DFT results

Ta3WC2 (space group P3m1) | DFT-PBE | D(E) averaged from about 0.4 eV below to about 0.4 eV above E_F 0.316 states/eV per atom
Ba2Nb3O9Sr (space group P-3m1, trigonal) | DFT (LDA) (remark: doubtful: it includes the strain energy of another functional's geometry) | enthalpy of formation -3.19 eV/atom
Heusler AuCuZn2 | RPBE | D(E) averaged from about 0.4 eV below to about 0.4 eV above E_F 0.251 states/eV per atom
GeSc4Te7 (space group P-3m1, trigonal), iodine-for-tellurium substitution (ITe) (site 4 of 4), on 1 of 21 sublattice sites | DFT-HSE06 (remark: doubtful) | total spin moment per cell 0.500 Bohr magnetons | highest spin moment of any atom 0.042 Bohr magnetons
HfS4Sn (space group Imma, orthorhombic), (110) surface, slab thickness = 10.4 Å | MS2 | VBM depth below vacuum 6.41 eV
Hf4PtS8Te2, ultrathin sheet | DFT-PBE | electron affinity 4.91 eV
CNNbTi (space group C2/m, monoclinic) | DFT-PBEsol | softest optical mode frequency at q = 0 (negative if unstable) 173.9 1/cm
Mg3Se3TeZn (space group Imma, orthorhombic) | DFT-r2SCAN | mean Se–neighbor distance (6 nearest neighbors) 2.789 Å
alpha-Sn (space group Fd-3m), (111) surface, 3.8 Å film, hydrogen-capped | DFT-PBEsol | VBM depth below vacuum 4.92 eV
tantalum(III) nitride (space group P-62m, hexagonal), (10-10) surface, slab thickness = 7.5 Å | AM05 (remark: doubtful: it includes the strain energy of another functional's geometry) | surface energy γ 3.12 J/m²
Br4F2Zn3 (space group I4/mmm, tetragonal) | DFT-PBEsol | average high-frequency dielectric constant 3.632 | directionally averaged long-wavelength refractive index 1.906
HfS4V (space group P2/m, monoclinic), ultrathin sheet, 2 ML | PBE+D3(BJ) | electron work function 5.86 eV
SnGeO4 (space group Cmmm), N substituting for O (next to 2 Ge and 1 Sn), 1 in 16 | DFT-PBEsol | total spin moment per cell 1 Bohr magnetons | highest spin moment of any atom 0.586 Bohr magnetons
fluorite-type CoSi2 (space group Fm-3m), (111) surface, 6.1 Å film | PW91 | D(E) averaged from about 0.2 eV below to about 0.2 eV above E_F 0.562 states/eV per atom
indium trifluoride (space group R-3c, rhombohedral), neutral vacant fluorine site (VF), In-rich environment, 32 atoms per supercell | DFT (LDA) (remark: doubtful: it includes the strain energy of another functional's geometry) | energy of formation 1.36 eV
L21 FeRu2Si, (110) surface, slab thickness = 8.3 Å | DFT-PBE | D(E) averaged from about 0.2 eV below to about 0.2 eV above E_F 0.897 states/eV per atom | near-E_F spin polarization 15.91 % | highest spin moment of any atom 3.000 Bohr magnetons
TaWSi4 (space group C2/m) | DFT-PBE | enthalpy of formation -0.37 eV/atom
Br6CaPd (space group R-3, rhombohedral), silver-for-palladium substitution (AgPd), on 1 of 4 sublattice sites | DFT-PBEsol | total spin moment per cell 0.997 Bohr magnetons | highest spin moment of any atom 0.202 Bohr magnetons
HfOTe (space group P3m1, trigonal) | DFT (LDA) | D(E) averaged from about 0.2 eV below to about 0.2 eV above E_F 0.353 states/eV per atom | mean Fermi velocity ⟨v_F⟩ 3.315 10⁵ m/s
CuPt-ordered AlAs2Ga, (11-20) surface, slab thickness = 8.0 Å | HSE06@PBE | calculated band gap E_g 1.66 eV
MgO2Pb (space group P4/nmm, tetragonal), (100) surface, slab thickness = 6.4 Å | PBEsol+D3(BJ) (remark: doubtful: it includes the strain energy of another functional's geometry) | surface energy γ 1.24 J/m²
hafnium germanate (space group Cmmm, orthorhombic), neutral vacant oxygen site (VO) (next to 1 Ge and 2 Hf), supercell size: 24 atoms, reference: pure elements | DFT (LDA) (remark: doubtful: it includes the strain energy of another functional's geometry) | energy of formation 5.74 eV
SSb2SeTe (space group R3m, rhombohedral) | DFT (LDA) | volume per atom 26.5 Å3/atom
Sc2O3 (space group P-3m1) | rigid-ion Morse (force field) | volume per atom 11.7 Å3/atom [measured: Sc2O3 (Ia-3): volume = 11.80 Å³/atom (diffraction)]
B31 manganese monophosphide, (001) surface, slab thickness = 5.9 Å | DFT (LDA) | D(E) averaged from about 0.2 eV below to about 0.2 eV above E_F 0.856 states/eV per atom | near-E_F spin polarization -38.81 % | highest spin moment of any atom 2.743 Bohr magnetons
B2FeNi (space group Pmn2_1, orthorhombic), (010) surface, slab thickness = 10.2 Å | DFT-PBEsol (remark: doubtful) | surface energy γ 2.82 J/m²
molybdenum(IV) selenide (space group P6_3/mmc, hexagonal), iron-for-molybdenum substitution (FeMo), biaxial ε_∥ = -3% on (0001), doping level 1/8 | LDA+U | highest spin moment of any atom 2.887 Bohr magnetons
Mg4O8SiSn (space group F-43m, cubic), neutral interstitial oxygen (O_i), supercell size: 28 atoms, reference: pure elements | MACE-MPA-0+D3(BJ) (machine-learned potential) | energy of formation 1.51 eV
SnSSe (space group P63mc), sheet, 1 layer | r²SCAN+rVV10 (remark: doubtful) | electron affinity 5.40 eV
3R-MoSSe (space group R3m), sheet, 2 layers | DFT (LDA) | energy of cleavage 0.36 J/m²
Ge6Si (space group C2/m, monoclinic), gallium-for-silicon substitution (GaSi), Ga doping level: 25% | DFT-PBEsol | calculated energy separation between the highest filled and lowest empty states 0.000 eV
HfNbS4 (space group P2/m, monoclinic), ultrathin sheet, layer count 1 | PET-OMAD-S (machine-learned potential) (remark: doubtful: it includes the strain energy of another functional's geometry) | enthalpy of formation -1.29 eV/atom